Simulation summary

| crystal | space group | system | method | result | experiment |
|---|---|---|---|---|---|
| ordered Sn0.25Si0.75C | Cm, No. 8 | - | r2SCAN | mean density of states in a window of roughly ±0.4 eV centred on E_F 0.223 states/eV per atom | - |
| Cd2GeSiO6 | R3, No. 146 | Bi-for-Si substitution, 1 in 4 | r²SCAN+D3(BJ) | total spin moment per cell 0.926 μB; largest single-site spin moment (m_max) 0.137 μB | - |
| ilmenite CdTiO3 | R-3 | (10-11) surface, 4.3 Å film | r2SCAN | computed E_gap 2.87 eV | CdTiO3 (R-3): band gap 4.0 eV (film, 151.04 nm, UV-Vis transmission) |
| GeO2 | I41/amd, No. 141 | (001)-oriented surface, 6.8 Å film | PBEsol | average nearest-neighbour interatomic distance 1.893 Å; film thickness measured between the outermost atomic centers 5.543 Å; shortest nearest-neighbor distance 1.870 Å | - |
| Mg2Cd6Se4TeS3 | Cm, No. 8 | - | PBEsol | formation energy per atom -0.73 eV per atom | - |
| spinel CdCr2Se4 | Fd-3m | neutral Cd-on-Cr antisite, 28-atom cell, from the pure elements | MACE-MPA-0 (machine-learned potential) | formation energy E_f 0.73 eV | - |
| ordered Ge0.5Si0.5O2 | Cmmm, No. 65 | (010)-oriented surface, 9.2 Å film | PBEsol | surface energy 1.22 J/m² | - |
| GdB6 | Pm-3m, No. 221 | - | PBEsol | mean density of states in a window of roughly ±0.4 eV centred on E_F 0.566 states/eV per atom; spin polarization near E_F -82.46 %; largest single-site spin moment (m_max) 6.606 μB | ordered moment 6.9 μB (for Gd, by neutron diffraction) |